Computed values

| formula | space group | system | functional | result | expt. |
|---|---|---|---|---|---|
| TaWMo2Se8 | No. 8 | under uniaxial strain of +2.25% in the [010] direction | GFN1-xTB (tight binding) | DOS within ~0.4 eV of E_F 0.311 states/eV per atom; total energy per atom referenced to zero strain 4.291 meV atom⁻¹; uniaxial normal stress (compression negative) 3.001 GPa | - |
| YCd4PO4 | No. 123 | biaxially strained by +2.4% in the (001) plane | r²SCAN | volume 17 Å³/atom | - |
| CaZn2CdO4 | No. 6 | - | HSE06@PBE | theoretical lowest direct bandgap 2.595 eV | - |
| MgPt | No. 198 | biaxially strained by -0.5% in the (001) plane | SevenNet-l3i5 (machine-learned potential) | volume 16 Å³/atom | - |
| Ti5SiN8 | No. 216 | biaxially strained by -2% in the (001) plane | GGA-PBE | average electron effective mass 0.24 m_0 | - |
| GaN | - | biaxially strained by +1.2% in the (11-20) plane | GW (G0W0 from PBE) | theoretical E_gap 2.6 eV | unstrained GaN (hexagonal, P63mc): band gap 3.5 eV (0 K) |
| orthorhombic PdSn | - | - | r²SCAN | volume 20 Å³/atom | volume 18.74 Å³/atom (diffraction) |
| TaPbS2 | No. 194 | biaxially strained by -1.6% in the (0001) plane | PET-MAD-S 1.6 (machine-learned potential) | total energy per atom referenced to zero strain 6.669 meV atom⁻¹; mean in-plane stress (negative in compression) -3.095 GPa | - |